DFT results

Formula; Symmetry; System; Theory; Remark; Result; experiment
magnesium titanate; C2/m, No. 12; -; DFT-PBEsol; -; volume per atom 10.4 Å³ per atom; MgTiO3 (R-3): volume 10.26 Å³/atom (diffraction)
LaScAl2O6; R32, No. 155; -; LAK; -; harmonic average of the effective mass of holes over crystal directions 1.052 m0; -
cadmium fluoride; Pnma, No. 62; -; PBE0@PBE; -; computed minimum vertical band gap 5.654 eV; CdF2 (Fm-3m): smallest direct gap 8.7 eV
W2CrTeO12; Imm2, No. 44; -; PET-OMat-S (machine-learned potential); -; volume per atom 13.9 Å³ per atom; -
W4FeNiB4; C2/m; +1.5% biaxial strain in the (100) plane; DFT-PBEsol; -; "D(E) averaged from about 0.2 eV below to about 0.2 eV above EF 0.397 states/eV per atom; ΔE vs. the undeformed cell 9.374 meV per atom; mean in-plane normal stress in the tension-positive convention 9.772 GPa"; -
K4Cl3Br; R-3m, No. 166; -; PBE+D3; without LO-TO splitting; highest Γ-point phonon frequency 182 1/cm; -
Sr2PtTeO6; I4/m, No. 87; on the lattice of Sr2NiTeO6; DFT-PBEsol; -; "⟨dNN⟩ 2.098 Å; average of the 6 shortest interatomic distances from the Pt site 1.997 Å"; -
MgCdZn2S4; P3m1, No. 156; P3m1 order with 20% unlike pairs; DFT-PBEsol; -; volume per atom 21.4 Å³ per atom; -